Simulation summary

hexagonal AlScLa2O6 (P-6m2, no. 187) by r2SCAN+D3(BJ)-ATM -> static k value 22.7
tetragonal Cu2RuNb (P4/mmm, no. 123) by r²SCAN (remark: doubtful) -> resistivity ρ at 300 K 25.1 micro-ohm cm
Ti6PdPt (Pm-3) by PET-OMat-S (machine-learned potential) -> S-wave velocity of the polycrystalline material 2.609 km/s, θD from the mean sound velocity 345.5 K
rhombohedral BiOsBa2O6 (R-3, no. 148), 6 GPa by HSE (remark: not the ground state; without LO-TO splitting) -> highest phonon wavenumber at q = 0 (without LO–TO splitting) 791 cm^-1
orthorhombic In2S3 (Imm2, no. 44), uniaxial ε_[100] = +2%, ε⊥ = 0 by HSE -> calculated Eg (direct) 1.947 eV; vs measured: unstrained In2S3 (β, tetragonal, spinel type, I41/amd): smallest direct gap = 2.03 eV
tetragonal GaAg5Ca (I-4m2, no. 119) by PET-OMAD-S (machine-learned potential) -> incompressibility 81 GPa
monoclinic Pd2ScZn2 (C2/m, no. 12) by GGA-PBEsol -> average DOS within approximately ±0.2 eV of the Fermi level 0.408 states/eV per atom
tetragonal NbAlSr2O6 (I4/m, no. 87), uniaxial strain ∥ [110]: +1.2% by DSH+SOC -> calculated E_gap 5.74 eV
orthorhombic SeO2 (Pmc2_1, no. 26), uniaxial strain ∥ [010]: +1% by PET-OMAD-S+D3(BJ) (machine-learned potential) -> V/N 13.5 Å³ per atom; vs measured: unstrained SeO2 (P42/mbc): volume = 14.58 Å³/atom (139 K, diffraction)
CdBeSSe (P-4m2) by PET-MAD-S 1.6 (machine-learned potential) -> V/N 20.8 Å³ per atom
trigonal Ge3Si2C (P3m1, no. 156) by GGA-PBEsol -> V/N 18.1 Å³ per atom
PtCu5 (P-62m) by EAM (force field) -> frequency of the lowest Γ-point optical mode (negative values denote imaginary frequencies) 99.28 cm^-1
tetragonal F (I4/m, no. 87) by MS-PBEl -> calculated Eg (direct) 4.295 eV
monoclinic LuYLa2O6 (P2_1/c, no. 14) by GGA-PBEsol -> θD from the mean sound velocity 415.3 K
SiGe (P3m1), at 4.5 GPa by HSE -> frequency of the lowest Γ-point optical mode (negative values denote imaginary frequencies) 60.62 cm^-1
Sr2AgAuPSb (Cm) by HSE12s -> energy of mixing ΔE_mix (reference states: Sr2Ag2PSb and Sr2Au2PSb, both in space group P-6m2) 3.833 meV per atom
anti-CdI2-type Ta2C, -0.8% isotropic strain within the (11-20) plane by GGA-PBEsol -> V/N 13.5 Å³ per atom; vs measured: unstrained Ta2C (P-3m1): volume = 13.77 Å³/atom (293 K, diffraction)
Hf6N2O (P-31m), at 2.5 GPa by r²SCAN -> change in cell volume -1.283 %
cubic SiN2 (Pa-3, no. 205), uniaxial strain ∥ [110]: +1.5% by GFN1-xTB (tight binding) -> V/N 7.8 Å³ per atom
rhombohedral RhAcH6 (R-3m, no. 166) by r2SCAN+D3(BJ)-ATM+SOC -> electron effective mass m* 0.51 m₀
hexagonal PtRhHf (P6_3/mmc, no. 194) by r²SCAN -> average DOS within approximately ±0.2 eV of the Fermi level 0.557 states/eV per atom, directionally averaged bare plasma frequency 3.846 eV, basal-plane Drude plasma energy ħω_p 3.666 eV, intraband plasma frequency ωp (E ∥ c) 4.182 eV, directionally averaged resistivity–mean free path product 14.57 10⁻¹⁶ Ω m², bulk resistivity × MFP, basal plane 18.26 10⁻¹⁶ Ω m²
tetragonal CuRuMo (I4mm, no. 107) by HSE (remark: doubtful: it includes the strain energy of another functional's geometry) -> ΔEf 0.20 eV/atom
cubic Ga2Ti6C (Fm-3m, no. 225) by HSE -> net magnetization 0.32 μB/atom
tetragonal InTa3 (P4/mmm, no. 123) by PET-OMAD-S (machine-learned potential) -> Hill shear modulus 71.51 GPa, modulus of elasticity (Hill average) 186.7 GPa, elastic stiffness c11 220.5 GPa, elastic stiffness c12 154.2 GPa, elastic stiffness c13 117.2 GPa, elastic stiffness c33 224.7 GPa
tetragonal AlCa2O4 (I4/mmm, no. 139) by HSE -> calculated E_gap 0.00 eV
tetragonal Al3Ru2Ca (P4/mmm, no. 123) by GGA-PBEsol (remark: without LO-TO splitting) -> highest phonon wavenumber at q = 0 (without LO–TO splitting) 375 cm^-1
orthorhombic V2B3 (Cmcm, no. 63), uniaxial strain ∥ [100]: +1% by r²SCAN -> average DOS within approximately ±0.2 eV of the Fermi level 0.385 states/eV per atom, strain energy per atom 1.214 meV per atom, uniaxial tensile stress (negative in compression) 4.579 GPa
Hf3TaPd2Si4 (Cm) by BEEF-vdW -> ΔEf -0.75 eV/atom
tetragonal CdSnSeTe (P4mm, no. 99) by r²SCAN (remark: without LO-TO splitting) -> highest phonon wavenumber at q = 0 (without LO–TO splitting) 140 cm^-1
B20 NiSi (P213), +2.4% uniaxial strain along [111], other dimensions held by r²SCAN -> mean nearest-neighbour (NN) spacing 2.350 angstrom, shortest Si–neighbor distance in the first coordination shell 2.342 angstrom, longest Si–neighbour distance in the first coordination sphere 2.454 angstrom
rhombohedral ZnCs4Sb2 (R-3m, no. 166) by GGA-PBEsol (remark: doubtful) -> relative permittivity εr (electronic contribution, averaged over directions) 5.420, average lattice thermal conductivity at 300 K 0.496 W/m·K, lattice thermal conductivity perpendicular to the c axis at 300 K 0.528 W/m·K, lattice thermal conductivity κL along c at 300 K 0.431 W/m·K, lattice thermal conductivity (κxx + κyy + κzz)/3 at 300 K with one isotope per element 0.495 W/m·K, direction-averaged n(0) 2.328
Mo2ZrCN2 (P3m1) by BLYP (remark: doubtful: it includes the strain energy of another functional's geometry) -> ΔEf -0.46 eV/atom